Simulation summary

formula	space group	system	experiment	functional	remark	result
ZrTa₂Nb₃N₆	Cm, #8	[001] axis strained uniaxially by -0.75%	-	PBEsol	-	lattice parameter a 12.18 angstrom; unit cell dimension b 2.990 angstrom; lattice parameter c 7.501 angstrom; crystal density 10.66 g/cm3; average nearest-neighbor distance 2.175 angstrom; shortest center-to-vertex distance in the Nb coordination polyhedron 2.173 angstrom
Sn₂SbS₂I₃	Cmcm, #63	biaxially strained by +1% in the (010) plane	Sn2SbS2I3 (Cmcm): a = 4.275 Å (single crystal, single-crystal X-ray diffraction, on the paper's own axes); unstrained Sn2SbS2I3 (orthorhombic, Cmcm): density = 5.44 g/cm³ (calculated from X-ray cell)	rev-vdW-DF2	-	lattice parameter a 4.323 angstrom; unit cell dimension b 13.95 angstrom; lattice parameter c 16.19 angstrom; crystal density 5.469 g/cm3; average nearest-neighbor distance 2.911 angstrom; shortest center-to-vertex distance in the S coordination polyhedron 2.632 angstrom
Al₂PAs	R3m, #160	biaxially strained by -1% in the (0001) plane	-	PBEsol	-	lattice parameter a 3.902 angstrom; lattice parameter c 19.42 angstrom; crystal density 3.109 g/cm3; average nearest-neighbor distance 2.385 angstrom; shortest center-to-vertex distance in the Al coordination polyhedron 2.369 angstrom; distance from aluminum to the furthest atom in its first coordination sphere 2.454 angstrom
CaMg9Co2	P6/mmm	-1.6% uniaxial strain along [1-100]	-	PBEsol	-	lattice parameter a 8.692 angstrom; lattice parameter c 3.984 angstrom; crystal density 2.374 g/cm3; average nearest-neighbor distance 2.707 angstrom; shortest center-to-vertex distance in the Mg coordination polyhedron 2.515 angstrom; distance from magnesium to the furthest atom in its first coordination sphere 3.254 angstrom
Ba₂TiSnO₆	Amm2, #38	-	-	r2SCAN	-	lattice parameter a 8.081 angstrom; unit cell dimension b 5.798 angstrom; lattice parameter c 5.820 angstrom; crystal density 6.543 g/cm3; average nearest-neighbor distance 2.131 angstrom; shortest center-to-vertex distance in the Ba coordination polyhedron 2.822 angstrom
tantalum dioxyfluoride	P4/mmm, #123	-	-	PBE	-	lattice parameter a 3.887 angstrom; lattice parameter c 4.109 angstrom; crystal density 6.203 g/cm3; average nearest-neighbor distance 1.971 angstrom; shortest center-to-vertex distance in the F coordination polyhedron 2.054 angstrom; distance from fluorine to the furthest atom in its first coordination sphere 2.054 angstrom
Zr₃TiO₈	P4̄m2, #115	at p = 2.5 GPa	-	PBEsol	-	lattice parameter a 3.520 angstrom; lattice parameter c 10.24 angstrom; crystal density 5.881 g/cm3; average nearest-neighbor distance 2.025 angstrom; shortest center-to-vertex distance in the Ti coordination polyhedron 1.980 angstrom; distance from titanium to the furthest atom in its first coordination sphere 1.980 angstrom
Ca3VO4F	I4/mcm	-	-	PBE+U	-	lattice parameter a 6.429 angstrom; lattice parameter c 11.45 angstrom
antifluorite potassium hexabromorhenate	-	-	a = 10.445 Å (diffraction), density = 4.4 g/cm³ (J1_1 type, X-ray density)	PBE	not the ground state	lattice parameter a 10.65 angstrom; crystal density 4.094 g/cm3; average nearest-neighbor distance 2.806 angstrom
TaW₃S₈	Pmm2, #25	biaxially strained by -3% in the (010) plane	-	r²SCAN+D3(BJ)	-	lattice parameter a 3.114 angstrom; unit cell dimension b 12.38 angstrom; lattice parameter c 5.399 angstrom; crystal density 7.891 g/cm3; average nearest-neighbor distance 2.395 angstrom; shortest center-to-vertex distance in the S coordination polyhedron 2.393 angstrom
W₃MoB₈	P3m1, #156	[0001] axis strained uniaxially by -1.6%	-	PBE	-	lattice parameter a 3.030 angstrom; lattice parameter c 13.82 angstrom; crystal density 11.09 g/cm3; average nearest-neighbor distance 1.939 angstrom; shortest center-to-vertex distance in the W coordination polyhedron 2.199 angstrom; distance from tungsten to the furthest atom in its first coordination sphere 2.359 angstrom
Ga2ScB3N6	P3m1	-	-	PBE	-	lattice parameter a 2.933 angstrom; lattice parameter c 14.81 angstrom; crystal density 4.529 g/cm3; average nearest-neighbor distance 1.704 angstrom
NiCu₂Zn	P4/mmm, #123	[001] axis strained uniaxially by -3%	unstrained NiCu2Zn (P4/mmm): a = 3.635, c = 3.635 Å	PBE	-	lattice parameter a 3.645 angstrom; lattice parameter c 3.595 angstrom; crystal density 8.732 g/cm3; average nearest-neighbor distance 2.560 angstrom; shortest center-to-vertex distance in the Ni coordination polyhedron 2.560 angstrom; distance from nickel to the furthest atom in its first coordination sphere 2.577 angstrom
HfTi2WN4	P3m1	at 4.5 GPa	-	PBE	-	lattice parameter a 2.948 angstrom; lattice parameter c 10.78 angstrom; crystal density 10.52 g/cm3; average nearest-neighbor distance 2.130 angstrom
cubic perovskite barium ruthenate	-	at p = 4 GPa	BaRuO3 (Pm-3m) at ambient pressure: a = 4.006 Å (powder X-ray diffraction)	PBEsol	-	lattice parameter a 3.944 angstrom; crystal density 7.753 g/cm3; average nearest-neighbor distance 2.135 angstrom; shortest center-to-vertex distance in the Ru coordination polyhedron 1.972 angstrom; distance from ruthenium to the furthest atom in its first coordination sphere 1.972 angstrom; volume strain εV -2.048 %
TiTaN₂	P6̄m2, #187	at p = 8 GPa	-	LDA	-	lattice parameter a 2.898 angstrom; lattice parameter c 5.240 angstrom; crystal density 11.19 g/cm3; average nearest-neighbor distance 2.117 angstrom; shortest center-to-vertex distance in the Ta coordination polyhedron 2.141 angstrom; distance from tantalum to the furthest atom in its first coordination sphere 2.141 angstrom